Crystal  Space group  Theory  Result  measured
iron diarsenide (FeAs2)  I4/mcm, #140  r2SCAN  formation enthalpy 0.15 eV per atom  FeAs2 (Pnnm): formation enthalpy = -86 kJ/mol, or -0.2971 eV/atom (powder, high-temperature calorimetry by Stolyarova)
potassium hexafluorozirconate (K2ZrF6)  C2/c, #15  r2SCAN+rVV10  formation enthalpy -3.74 eV per atom  -
scandium oxyiodide (ScOI)  P4/nmm, #129  r2SCAN+D4  electron density-of-states effective mass 5.62 m_e; smallest splitting between the lowest and next conduction bands near the conduction band minimum 0.00 eV; m*_e along the lightest axis 1.95 m_e; maximum directional electron effective mass 2.90 m_e; energy separation to the next conduction band at the CBM 0.11 eV; m*_DOS,h 3.82 m_e  -
Cr3Si  Pm-3n  r2SCAN  magnetic moment per atom 0.00 Bohr magnetons per atom  -
cubic magnesium hexafluorozirconate  -  PBEsol  atomic volume 15.9 Å^3/atom  -
D019 Mg3Cd  -  PET-MAD scaled to r2SCAN, in a cluster expansion on structures that the potential relaxed and DFT didn't  disordering temperature T_dis (DFT-scaled MLIP-CE) 530 K; complete disordering temperature (MLIP-based cluster expansion, scaled to DFT) 540 K; fractional antisite occupancy at 1000 K from a cluster expansion fitted to a machine-learning interatomic potential and scaled to DFT 75 %; energy of ordering from an MLFF-trained cluster expansion scaled to density functional theory 32 meV per atom  -
cubic double perovskite Ba2YBiO6  -  r2SCAN  density 6.97 g cm⁻³; signed distance to the hull of all other phases (positive above) 7 meV per atom; energy of cohesion 5.42 eV per atom  -
elpasolite CLYB  -  r2SCAN+rVV10  density 4.24 g cm⁻³; signed distance to the hull of all other phases (positive above) -16 meV per atom; energy of cohesion 3.74 eV per atom  Cs2LiYBr6 (Fm-3m): density = 4.1 g/cm³ (Ce-doped)
RbSrAs  P4/nmm, #129  r2SCAN  magnetic moment per atom 0.00 Bohr magnetons per atom  -
Nb4FeSi  P4/mcc, #124  PBE  formation enthalpy -0.31 eV per atom  -
NaMgAs  P4/nmm  r2SCAN  r2SCAN BTE lattice thermal conductivity along c at room temperature 1.50 W/mK  -
KScO2  R-3m, #166  HSE06  calculated E_g^dir 5.89 eV  -